We ran r2SCAN meta-GGA on rhombohedral CaNi2Pt in R-3m, #166 and found that its atomic volume is 16 Å³ per atom.
We ran r2SCAN+rVV10 on monoclinic Fr2Li3I5 in C2/m, #12 and found that its atomic volume is 39 Å³ per atom.
We ran r2SCAN+rVV10 on monoclinic K2TlUSe4 in P2/m, #10 and found that its atomic volume is 31 Å³ per atom.
When monoclinic SrAu2Al3 in C2/m, #12 is calculated with r2SCAN meta-GGA, the atomic volume is 21 Å³ per atom.
We ran r2SCAN+U+rVV10 on monoclinic MnH2Br6 in C2/c, #15 and found that its atomic volume is 26 Å³ per atom.
We ran r2SCAN+rVV10 on triclinic CH7N7O4 in P-1, #2 and found that its atomic volume is 9 Å³ per atom. Experimentally, it has a volume of 9.66 Å³/atom (293 K, diffraction).
When monoclinic AcBi3S6 in P21/m, #11 is calculated with r2SCAN+rVV10, the atomic volume is 27 Å³ per atom.
We ran r2SCAN meta-GGA on orthorhombic SrIr2Zn5 in Immm, #71 and found that its atomic volume is 19 Å³ per atom.
When monoclinic Na2LiBN2 in C2/m, #12 is calculated with r2SCAN meta-GGA, the atomic volume is 12 Å³ per atom.
When ZrFe4Zn8 in I4/mmm is calculated with r2SCAN meta-GGA, the atomic volume is 14 Å³ per atom.
When K2LiInP2 in Cmce is calculated with r2SCAN meta-GGA, the atomic volume is 25 Å³ per atom.
When triclinic C17H12N2O in P-1, #2 is calculated with r2SCAN+rVV10, the atomic volume is 10 Å³ per atom.
We ran r2SCAN meta-GGA on rhombohedral Zn6InGa12 in R-3m, #166 and found that its atomic volume is 18 Å³ per atom.
When Sr6Bi2NS in Fm-3m is calculated with r2SCAN+rVV10, the atomic volume is 32 Å³ per atom.
We ran r2SCAN meta-GGA on cubic Cs4BiPa3O12 in Im-3m, #229 and found that its atomic volume is 17 Å³ per atom.
We ran r2SCAN meta-GGA on EuRu4Sb12 in Im-3 and found that its atomic volume is 24 Å³ per atom.
We ran r2SCAN meta-GGA on orthorhombic La2Au in Cmc21, #36 and found that its atomic volume is 32 Å³ per atom.
When monoclinic Rb2Tl3InCl6 in C2/m, #12 is calculated with r2SCAN+rVV10, the atomic volume is 33 Å³ per atom.
When tetragonal CeOsSi in P4/nmm, #129 is calculated with r2SCAN meta-GGA, the atomic volume is 20 Å³ per atom. Experimentally, it has a volume of 20.02 Å³/atom (diffraction).
We ran r2SCAN meta-GGA on hexagonal LaPd2Ag3 in P6/mmm, #191 and found that its atomic volume is 20 Å³ per atom.
We ran r2SCAN+rVV10 on monoclinic KAgMgS2 in P2/c, #13 and found that its atomic volume is 24 Å³ per atom.
We ran r2SCAN meta-GGA on tetragonal Y3Cu4As4O2 in I4/mmm, #139 and found that its atomic volume is 17 Å³ per atom.
We ran r2SCAN+rVV10 on Ag2TeSe in P1 and found that its atomic volume is 26 Å³ per atom.
We ran r2SCAN meta-GGA on tetragonal HfAu4Zn3 in P4/mmm, #123 and found that its atomic volume is 17 Å³ per atom.
We ran r2SCAN meta-GGA on triclinic Ca5AlTi3NbSi5O25 in P-1, #2 and found that its atomic volume is 11 Å³ per atom.
We ran r2SCAN meta-GGA on trigonal CsCm(SeO4)2 in P-3, #147 and found that its atomic volume is 20 Å³ per atom.
We ran r2SCAN+U on K4CeHo3O8 in R-3m and found that its atomic volume is 16 Å³ per atom.
We ran r2SCAN+rVV10 on tetragonal BeGa2Te4 in I-4, #82 and found that its atomic volume is 28 Å³ per atom.
When monoclinic CuFe2Cl6 in Cc, #9 is calculated with r2SCAN+U+rVV10, the atomic volume is 24 Å³ per atom.
We ran r2SCAN+rVV10 on tetragonal Al2AmTe4 in P4/nbm, #125 and found that its atomic volume is 32 Å³ per atom.
When C10H18CdO9 in C2/c is calculated with r2SCAN+rVV10, the atomic volume is 9 Å³ per atom.
We ran r2SCAN+rVV10 on monoclinic Rb2SnTeS2 in C2/m, #12 and found that its atomic volume is 35 Å³ per atom.